First-principles data

Crystal, Symmetry, System, Theory, Remark, Result, observed
CNiSi, F4̄3m, -, DFT-LDA, -, density of states within about 0.2 eV of the Fermi level 0.271 states/eV per atom; mean Fermi velocity 4.720 10⁵ m/s, -
As₃Ca₂Cd₃, P4mm, lattice parameters set to Ca₂In₃As₃ values, GGA-PBE, -, density of states within about 0.2 eV of the Fermi level 0.446 states/eV per atom, -
NbSi₆W₂, C222, -, GGA-PBE, -, density of states within about 0.2 eV of the Fermi level 0.254 states/eV per atom, -
HfWCSi, R3m, -, revTPSS, -, density of states within about 0.2 eV of the Fermi level 0.418 states/eV per atom; mean Fermi velocity 3.896 10⁵ m/s, -
C₂Ge₂Si₃Zr, R3m, -, r2SCAN+rVV10, -, density of states within about 0.2 eV of the Fermi level 0.343 states/eV per atom, -
CdPbTe₂, P6̄m2, -, DFT-LDA, doubtful, density of states within about 0.2 eV of the Fermi level 0.325 states/eV per atom, -
MnNi2Ge2, Cmcm, "-3% biaxial strain in the (100) plane, other dimensions held", DFT-LDA, doubtful, "density of states within about 0.2 eV of the Fermi level 1.388 states/eV per atom; energy relative to the unstrained cell 26.59 meV/atom; mean in-plane stress, positive in tension -11.86 GPa", -
C₂NTaZr₂, P3m1, -, DFT-LDA, -, density of states within about 0.2 eV of the Fermi level 0.304 states/eV per atom, -
FeMn, P4/mmm, -, GGA-PBEsol, doubtful, density of states within about 0.2 eV of the Fermi level 1.503 states/eV per atom; mean Fermi velocity 3.208 10⁵ m/s, -
AuInLu₆, Pm3̄, -, LAK, -, density of states within about 0.2 eV of the Fermi level 0.827 states/eV per atom, -
B32 GaLi, -, -, RPBE, doubtful, density of states within about 0.2 eV of the Fermi level 0.167 states/eV per atom, -
dhcp Ag, -, -, rev-vdW-DF2, -, density of states within about 0.2 eV of the Fermi level 0.276 states/eV per atom; mean Fermi velocity 13.75 10⁵ m/s; energy relative to the bcc structure -26.55 meV/atom, -
NbV, Pm3̄m, -, GGA-PBE, -, density of states within about 0.2 eV of the Fermi level 1.829 states/eV per atom; mean Fermi velocity 3.922 10⁵ m/s; spin polarisation near the Fermi level -11.44 %; shear modulus (Hill average) 22.37 GPa; Young's modulus (Hill average) 64.31 GPa; elastic constant C11 247.1 GPa, "NbV (alloy, Im-3m): shear modulus 39.7 GPa (Hill average of constants from in-situ neutron diffraction), Young's modulus 109.7 GPa (Hill average of constants from in-situ neutron diffraction)"
CdCoO₂, R3̄m, +3.6% equibiaxial strain in (0001), GGA-PBE, "doubtful: the average over energy may be far from the value at the Fermi level itself, and can even change the other way", density of states within about 0.2 eV of the Fermi level 1.141 states/eV per atom, -
TaS2, -, sheet, revPBE, doubtful, density of states within about 0.2 eV of the Fermi level 0.520 states/eV per atom, -
AuC₆, P6/mmm, under 9 GPa pressure, r2SCAN+SOC, -, density of states within about 0.2 eV of the Fermi level 0.134 states/eV per atom, -
GePtRuSi, Pm, -, GGA-PBEsol, doubtful, density of states within about 0.2 eV of the Fermi level 0.132 states/eV per atom, -
BaCuH₃, Pm3̄m, -, WC, doubtful, density of states within about 0.2 eV of the Fermi level 0.070 states/eV per atom, -
Li2InPb, Fm-3m, +1% biaxial strain in the (001) plane, r²SCAN, "doubtful: the k-mesh, or the interpolation on it, may be too coarse", density of states within about 0.2 eV of the Fermi level 0.299 states/eV per atom; mean Fermi velocity 12.15 10⁵ m/s, -
SbSn₅, Cm, [010]–[100] shear strain: +3.38%, GGA-PBE, -, density of states within about 0.2 eV of the Fermi level 0.521 states/eV per atom; energy relative to the unstrained cell 2.084 meV/atom; shear stress 0.610 GPa, -
tetragonal Si₂W, I4/mmm, uniaxial strain ∥ [001]: +1%, LDA (VWN), -, density of states within about 0.2 eV of the Fermi level 0.094 states/eV per atom, -
Al₂CuNi, P4/mmm, +2% equibiaxial strain in (001), GGA-PBEsol, -, density of states within about 0.2 eV of the Fermi level 0.262 states/eV per atom, -
AgCuInPt₃, P6̄m2, under 2.5 GPa pressure, GGA-PBEsol, -, density of states within about 0.2 eV of the Fermi level 0.454 states/eV per atom, -
C₂TaTi, R3̄m, -, GGA-PBE, -, density of states within about 0.2 eV of the Fermi level 0.296 states/eV per atom; mean Fermi velocity 6.751 10⁵ m/s, -
K4Cd2CS2, P4/mmm, at 0.5 GPa, GGA-PBEsol, -, density of states within about 0.2 eV of the Fermi level 0.498 states/eV per atom, -
WHfS2Te2, P-6m2, -, revPBE, -, density of states within about 0.2 eV of the Fermi level 0.497 states/eV per atom, -
Hf4CN3, Cmmm, -, r²SCAN, -, density of states within about 0.2 eV of the Fermi level 0.234 states/eV per atom, -
AsGa, P6₃/mmc, -, GGA-PBE, -, density of states within about 0.2 eV of the Fermi level 0.443 states/eV per atom; mean Fermi velocity 8.523 10⁵ m/s, -
HfS₄Sn, Cmmm, -, WC, -, density of states within about 0.2 eV of the Fermi level 0.092 states/eV per atom, -
AlBe₂Hf₂Sb, P6̄m2, +1.6% equibiaxial strain in (0001), rVV10, -, density of states within about 0.2 eV of the Fermi level 0.196 states/eV per atom, -
C₂Si₃, Imm2, under 5 GPa pressure, GFN1-xTB (tight binding), -, density of states within about 0.2 eV of the Fermi level 0.199 states/eV per atom, -
CoIrNi₂Si₄, Pm, -1.2% equibiaxial strain in (001), GGA-PBE, -, "density of states within about 0.2 eV of the Fermi level 0.357 states/eV per atom; energy relative to the unstrained cell 3.583 meV/atom; mean in-plane stress, positive in tension -3.824 GPa", -